Computed values

Formula  Space group  System  measured  Functional  Remark  Result
Sn2GeSi  R3m, rhombohedral  indium replacing germanium (In_Ge), 25% In substitution  -  r2SCAN  -  N(E) within ~0.4 eV of E_F 0.165 states/eV per atom
wurtzite ZnO  P6_3mc, hexagonal  -  volume = 11.90 Å³/atom (293 K, diffraction)  PET-OMat-S (machine-learned potential)  -  volume per atom 12 Å³/atom
YSc2AlN4  I-4m2, tetragonal  -  -  MACE-MPA-0+D3(BJ) (machine-learned potential)  doubtful: the cell and its end members may not have kept one structure  alloy formation enthalpy from the I4/mmm parent compounds YSc3N4 and YAl3N4 68.75 meV atom⁻¹
YAlN2  R3m  -  -  PBE  -  formation energy from the elements -1.1 eV per atom